Computed values

When V substituting for W in BaW2O6 (space group C2/m) (1 in 8) is calculated with HSEsol, the calculated widest band gap in the vicinity of the Fermi level is 1.922 eV, the calculated electronic gap between occupied and empty levels is 0.765 eV, the total magnetic moment per cell is 1 μB and the largest atomic spin magnetic moment is 1.248 μB.

When a neutral Ga vacancy (site 3 of 4) in CuGa5Te8 (space group C2) (42-atom cell) is calculated with optB88-vdW, the calculated widest band gap in the vicinity of the Fermi level is 0.549 eV and the calculated electronic gap between occupied and empty levels is 0.000 eV.

When Pt_Rh in KO2Rh (space group R-3m) (1 in 7) is calculated with HSE06, the calculated widest band gap in the vicinity of the Fermi level is 1.423 eV, the calculated electronic gap between occupied and empty levels is 1.256 eV, the total magnetic moment per cell is 1 μB and the largest atomic spin magnetic moment is 0.552 μB.

When V_Zr⁰ (site 3 of 4) in O11Sr4Zr4 (space group P1) (38-atom cell) is calculated with PBEsol, the calculated widest band gap in the vicinity of the Fermi level is 3.749 eV and the calculated electronic gap between occupied and empty levels is 3.749 eV.

When Te_S⁰ (site 1 of 3) in S3Se2TeZn6 (space group Cm) (36-atom cell) is calculated with DD-PBE0, the calculated widest band gap in the vicinity of the Fermi level is 2.079 eV and the calculated electronic gap between occupied and empty levels is 2.079 eV.

When Pb_Sn (site 2 of 2) in S10Sn4Ti (space group P-3m1) (1 in 16) is calculated with rVV10 (remark: doubtful: the cells may differ in a second way, such as a distortion that only some of them made, so their differences needn't come from the stated change), the calculated widest band gap in the vicinity of the Fermi level is 0.251 eV and the calculated electronic gap between occupied and empty levels is 0.251 eV.

When O_i⁰ in Se2Te (space group C2) (24-atom cell) is calculated with r²SCANh, the calculated widest band gap in the vicinity of the Fermi level is 1.252 eV and the calculated electronic gap between occupied and empty levels is 1.252 eV.

We ran r2SCAN on Ti_Ga in Ga2Te3 (space group I41md) (1 in 12) (remark: doubtful: the run may have ended in a false, metastable or unconverged electronic or spin state) and found that its calculated widest band gap in the vicinity of the Fermi level is 0.423 eV and its calculated electronic gap between occupied and empty levels is 0.423 eV. In the lab, undoped Ga2Te3 (F-43m) shows a band gap of 1.1 eV (298 K).

When ordered Sn0.5Ge2Si0.5N4 (space group I-4) is calculated with r²SCAN+D3(BJ)-ATM, the calculated widest band gap in the vicinity of the Fermi level is 2.274 eV and the calculated electronic gap between occupied and empty levels is 2.274 eV.

When Zr substituting for Mg in MgAl2O4 (space group Cmcm) (1 in 6) is calculated with HSE06, the calculated widest band gap in the vicinity of the Fermi level is 5.965 eV, the calculated electronic gap between occupied and empty levels is 0.613 eV, the total magnetic moment per cell is 0.000 μB and the largest atomic spin magnetic moment is 0.033 μB.

We ran HSE06 on In_Zn in wurtz-kesterite Ag2S4SiZn (1 in 4) and found that its calculated widest band gap in the vicinity of the Fermi level is 1.534 eV, its calculated electronic gap between occupied and empty levels is 0.488 eV, its total magnetic moment per cell is 1 μB and its largest atomic spin magnetic moment is 0.245 μB. Measurements on undoped Ag2S4SiZn (Pc) find an optical gap of 3.28 eV (at an unstated temperature, by diffuse reflectance spectroscopy).

We ran HSE06 on Zn_Cd in CCdN2 (space group R-3m) (1 in 8) and found that its calculated widest band gap in the vicinity of the Fermi level is 3.420 eV and its calculated electronic gap between occupied and empty levels is 3.420 eV.